Calculated properties

We ran GGA-PBEsol on MgRuGa (Pmmm) (+2.4% biaxial strain in the (100) plane, other dimensions held) and found that its lowest zone-center optical phonon frequency (negative if imaginary) is 138.6 cm⁻¹. We ran HLE17 on Zn$_2$SeTe (P3m1) and found that its hole eff. mass (directional harmonic avg.) is 0.384 m₀. We ran SevenNet-l3i5 (machine-learned potential) on intermetallic Pt$_5$ZnAl$_2$ (Cmmm) and found that its ΔH$_f$ is -0.80 eV atom⁻¹. When Ta10MoW (C2/m) (+0.75% biaxial strain in the (001) plane) is calculated with GGA-PBEsol, the density of states within about 0.4 eV of the Fermi energy is 1.129 states/eV per atom, the energy difference ΔE with respect to the unstrained lattice is 1.828 meV atom⁻¹ and the average in-plane stress (σ$_{xx}$ + σ$_{yy}$)/2 (tensile > 0) is 2.030 GPa. When intermetallic WMoGa (I4mm) is calculated with PET-OMat-S (machine-learned potential), the average volume per atom is 15.7 Å³/atom. We ran r²SCAN on Pb$_3$SnSTe$_3$ (Pmm2) and found that its ΔH$_f$ is -0.47 eV atom⁻¹. We ran r²SCAN on HfSi3C4 (P-4m2) (remark: without LO-TO splitting) and found that its highest optical phonon frequency at Γ is 865 cm⁻¹. When barium calcium telluride (BaCaTe$_2$) (R3m) is calculated with HSE06, the calculated energy band gap is 2.32 eV. When SnGeO$_4$ (I4$_1$md) is calculated with LDA, the calculated energy band gap is 1.13 eV. When magnesite (MgCO$_3$) (R$\bar{3}$c) is calculated with HSE06, the calculated minimum vertical band gap is 7.572 eV. When cesium beryllium antimonide (CsBeSb) (P$\bar{6}$m2) is calculated with r²SCAN, the ΔH$_f$ is -0.32 eV atom⁻¹. When cesium thallium indium iodide (CsTlIn$_2$I$_4$) (P2/m) is calculated with AM05, the average volume per atom is 46.3 Å³/atom. When 4H-SnS$_2$ is calculated with rev-vdW-DF2, the average volume per atom is 23.1 Å³/atom. When intermetallic TiNi$_2$Cu (I$\bar{4}$m2) is calculated with LDA, the ΔH$_f$ is -0.38 eV atom⁻¹. We ran PET-MAD-S 1.6 (machine-learned potential) on SnZnCu$_2$Se$_3$S (Cm) and found that its average volume per atom is 22.3 Å³/atom. In the lab, CaTa2O6 (Pnma) shows a volume of 12.41 Å³/atom (diffraction). We ran GGA-PBEsol on CaTa2O6 (C2/m) and found that its average volume per atom is 13.7 Å³/atom.